MACE-MPA-0 (machine-learned potential) run on SnSi₂O₆ (space group C222, orthorhombic) finished: average volume per atom = 16.5 Å³/atom
DFT (PBE) run on Cs2ScInF6 (space group Fm-3m) finished: formation enthalpy = -3.06 eV atom⁻¹
PBE+D3(BJ) run on Sn₄S₅Se₃ (space group P3m1, trigonal), ε_biax = +1.6% in the (0001) plane finished: average volume per atom = 24.1 Å³/atom
DFT (PBEsol) run on SrFe₂As₂ (space group I4/mmm, tetragonal) finished: D(E) averaged from about 0.2 eV below to about 0.2 eV above E_F = 0.566 states/eV per atom, orientationally averaged unscreened plasma frequency = 2.939 eV, ω_p (basal plane) = 2.914 eV, c-axis Drude plasma frequency = 2.989 eV, bulk resistivity × MFP, directional mean = 20.55 10⁻¹⁶ Ω m², ρ_0λ within the basal plane = 21.29 10⁻¹⁶ Ω m² [expt.: plasma energy 1.5 eV (single crystal, in the basal plane, low-frequency Drude component, above the spin density wave transition, approximate, optical reflectance), plasma energy 2.16 eV (single crystal, in the basal plane, 300 K, ellipsometry), plasma energy 2.16 eV (in the basal plane, for the total of two Drude terms, at 300 K, by spectroscopic ellipsometry, on a single crystal)]
DFT (r2SCAN) run on GeSi₄C₅ (space group R3m, rhombohedral) (remark: doubtful: it includes the strain energy of another functional's geometry) finished: formation enthalpy = -0.21 eV atom⁻¹
SevenNet-0+D3(BJ) (machine-learned potential) run on LaYAlGaO6 (space group R3), +1.5% biaxial strain in the (0001) plane finished: strain energy = 5.895 meV/atom, mean biaxial stress (tension positive) = 5.600 GPa
DFT (PBEsol) run on AuNiB (space group Pmn2₁, orthorhombic) finished: D(E) averaged from about 0.2 eV below to about 0.2 eV above E_F = 0.182 states/eV per atom
SevenNet-0 (machine-learned potential) run on HfNb₂TiO₈ (space group Pm, monoclinic), -2.4% uniaxial deformation along [100] finished: average volume per atom = 12.0 Å³/atom
PBE+D3(BJ) run on γ-GaSe (space group R3m), +0.8% biaxial strain in the (0001) plane finished: average volume per atom = 24.8 Å³/atom [expt.: unstrained GaSe (P63/mmc): volume 24.13 Å³/atom (diffraction)]
DFT (r2SCAN) run on NaYMnO₄ (space group Pbcm, orthorhombic) finished: highest spin magnetic moment among all atomic sites = 2.730 μ_B
optB88-vdW run on half-Heusler YPtBi, -2% uniaxial deformation along [111] finished: softest optical mode frequency at q = 0 (negative if unstable) = 114.0 1/cm
DFT (PBE) run on cubic ZrO finished: D(E) averaged from about 0.2 eV below to about 0.2 eV above E_F = 0.507 states/eV per atom
DFT (r2SCAN) run on ZnGaPS (space group R3m), -1% biaxial strain in the (0001) plane finished: average volume per atom = 19.8 Å³/atom
rev-vdW-DF2 run on PbO (space group Pmn2₁, orthorhombic), ε_biax = +0.8% in the (010) plane (remark: without LO-TO splitting) finished: highest-frequency Γ mode without LO–TO splitting = 409 1/cm
GLLB-SC run on chalcopyrite LiGaTe₂ (space group I4̄2d, tetragonal) finished: reciprocal of the direction-averaged inverse hole effective mass = 0.378 m0
DFT (PBEsol) run on Ta2Nb3C5 (space group Immm) finished: average volume per atom = 11.0 Å³/atom
PET-MAD-S 1.6+D3(BJ) (machine-learned potential) run on Na₄AgF₃Br₂ (space group Immm, orthorhombic), [010] axis strained by +2%, remaining dimensions unchanged finished: strain energy = 1.370 meV/atom, σ (uniaxial, tension positive) = 1.181 GPa
PBE+U run on CaAgVO₄ (space group Cmcm, orthorhombic) finished: lattice parameter a = 6.028 Å, lattice parameter b = 9.471 Å, cell parameter along the c axis = 7.116 Å
vdW-DF2 run on Mo₄S₅Se₃ (space group Cm, monoclinic), ε_biax = -2.4% in the (100) plane (remark: doubtful) finished: electron band mass = 0.77 m0
SevenNet-0 (machine-learned potential) run on CoPd₂NiGe₄ (space group Pm, monoclinic) (remark: doubtful: it relaxed to a cell whose proportions differ from the given one's by over 8%; without LO-TO splitting) finished: highest-frequency Γ mode without LO–TO splitting = 256 1/cm
DFT (r2SCAN) run on Cd₃B₂Pb₃C₂ (space group P6̄m2, hexagonal) finished: D(E) averaged from about 0.2 eV below to about 0.2 eV above E_F = 0.401 states/eV per atom
rev-vdW-DF2 run on HfTiS4 (space group P3m1) finished: electron band mass = 0.96 m0
rigid-ion Morse (force field) run on GeSi₃O₈ (space group C2/m, monoclinic), ε_biax = +1% in the (001) plane finished: average volume per atom = 8.7 Å³/atom
DFT (r2SCAN) run on Li2MnInF7 (space group Imma) finished: magnetic moment = 0.00 μ_B/atom